Calculated properties

When wurtzite zinc telluride is calculated with DFT (PBEsol), the computed minimum direct energy gap is 1.289 eV. In experiments on ZnTe (P63mc), the band gap is 2.3 eV (nanostructure, micro-photoluminescence of single nanowires at room temperature). We ran DFT (PBEsol) on the InBPAs(11-20) surface [P3m1, #156] (thickness t = 7.4 Å) and found that its mean nearest-neighbor separation is 2.107 Å, its film thickness measured between the outermost atomic centers is 6.402 Å and its minimum atomic pair distance r<sub>min</sub> is 1.885 Å. When NbTiCN [I-4m2, #119] is calculated with revPBE, the density of electronic states g(E) within roughly 0.4 eV on either side of the Fermi level is 0.348 states/eV per atom. When a nanosheet of HfSSe [P3m1, #156] (3-layer-thick film) is calculated with PET-OMAD-S+D3(BJ) (machine-learned potential), the cleavage energy E<sub>cl</sub> is 0.72 J m⁻². When a F substitutional on O (FO) (next to 3 Mg and 2 Zn) in MgZnO<sub>2</sub> [P-6m2, #187] (on 1 of 16 sublattice sites) is calculated with DFT (PBEsol), the cell length a is 3.487 Å, the c is 4.334 Å, the average bond length at the dopant site (5 nearest neighbors) is 2.180 Å and the change in average atomic volume is 1.954 %. When the (001) surface of Nb [Im-3m] (11.4 Å film) is calculated with DFT (PBEsol), the mean nearest-neighbor separation is 2.769 Å, the film thickness measured between the outermost atomic centers is 9.446 Å and the minimum atomic pair distance r<sub>min</sub> is 2.721 Å. We ran PBE+D3 on a (110) thin film of BeSnP<sub>2</sub> (film thickness ~10 Å, plane indexed on the ordered lattice) and found that its computed minimum direct energy gap is 0.759 eV. We ran DFT (PBEsol) on a Si substitutional on Ge (SiGe) in YCo<sub>2</sub>Ge<sub>2</sub> [I4/mmm, #139] (on 1 of 10 sublattice sites) and found that its cell length a is 3.895 Å, its c is 9.983 Å, its average bond length at the dopant site (5 nearest neighbors) is 2.294 Å and its change in average atomic volume is -0.688 %. We ran DFT (PBEsol) on LaY [R3m, #160] and found that its density of electronic states g(E) within roughly 0.2 eV on either side of the Fermi level is 1.518 states/eV per atom. We ran DFT (PBE) on NiAs-type iron telluride and found that its density of electronic states g(E) within roughly 0.4 eV on either side of the Fermi level is 0.986 states/eV per atom, its spin polarization around the Fermi energy is -33.53 % and its maximum local spin moment is 1.909 μB. In experiments on FeTe (P4/nmm), the ordered moment is 2 μB (for Fe). When the (001) surface of TiO2-II [Pbcn] (9.9 Å film) is calculated with SCAN (remark: doubtful: it includes the strain energy of another functional's geometry), the E<sub>surf</sub> is 1.35 J m⁻². As measured, TiO2 (rutile, P42/mnm) has a mean surface energy of 2.2 J/m² (calorimetry). We ran DFT (PBEsol) on the (010) surface of Nb4CN [P21/m] (4.7 Å film) and found that its computed bandgap energy is 0.00 eV. We ran r2SCAN meta-GGA on the (010) surface of Pb4SnS5 [Immm] (8.7 Å film) and found that its mean nearest-neighbor separation is 2.864 Å, its film thickness measured between the outermost atomic centers is 5.780 Å and its minimum atomic pair distance r<sub>min</sub> is 2.814 Å. When the (110) surface of CuInTe2 [I-42d] (6.7 Å film) is calculated with r2SCAN meta-GGA, the CBM depth below vacuum is 4.31 eV. When ZrCuSiAs [P4/nmm, #129] is calculated with WC, the density of electronic states g(E) within roughly 0.4 eV on either side of the Fermi level is 0.186 states/eV per atom. When Ge substituting for Sb in famatinite Cu3SbS4 [I-42m] (1 in 4) is calculated with r2SCAN meta-GGA, the cell length a is 5.332 Å, the c is 10.68 Å, the average bond length at the dopant site (4 nearest neighbors) is 2.266 Å and the change in average atomic volume is -1.989 %. When the SrAl<sub>2</sub>Si<sub>2</sub>(10-11) surface [P-3m1, #164] (thickness t = 13.0 Å) is calculated with PW91 (remark: doubtful: it includes the strain energy of another functional's geometry), the E<sub>surf</sub> is 0.62 J m⁻². When a neutral Fe interstitial in Zr2Fe [I4/mcm] (24-atom cell, Fe-rich) is calculated with r2SCAN+rVV10 (remark: doubtful: it includes the strain energy of another functional's geometry), the defect formation energy is 1.38 eV. When Bi substituting for Hf (site 2 of 2) in Hf2ZrSnS8 [P2/m] (1 in 4) is calculated with HSEsol (remark: doubtful: the moment doesn't fit the electron count, so bands are partly filled on this k-mesh), the computed energy of the lowest unoccupied state relative to the highest occupied state is 0.000 eV, the total magnetic moment per cell is 0.506 μB and the maximum local spin moment is 0.057 μB. We ran HSE06 hybrid DFT on a (100) thin film of Ga<sub>5</sub>As<sub>2</sub>Sb<sub>3</sub> (approximately 8 Å thick, {110} in cubic notation, with phosphorus replacing the outermost arsenic) and found that its CBM depth below vacuum is 3.74 eV. When the (010) face of baddeleyite (zirconia) (thickness t = 7.8 Å) is calculated with DFT (PBE), the CBM depth below vacuum is 1.66 eV. As measured, ZrO2 (phase not stated) has an electron affinity of 2.5 eV. When Ti<sub>2</sub>GeO<sub>6</sub> [C222, #21] is calculated with revPBE, the cell volume per atom is 19.7 Å³/atom. When the (010) surface of WVO4 [Cmmm] (13.7 Å film) is calculated with DFT (PBE), the E<sub>vac</sub> − E<sub>F</sub> is 5.10 eV. When HfTi<sub>3</sub>N<sub>4</sub> [Cmmm, #65] is calculated with rev-vdW-DF2, the density of electronic states g(E) within roughly 0.4 eV on either side of the Fermi level is 0.402 states/eV per atom.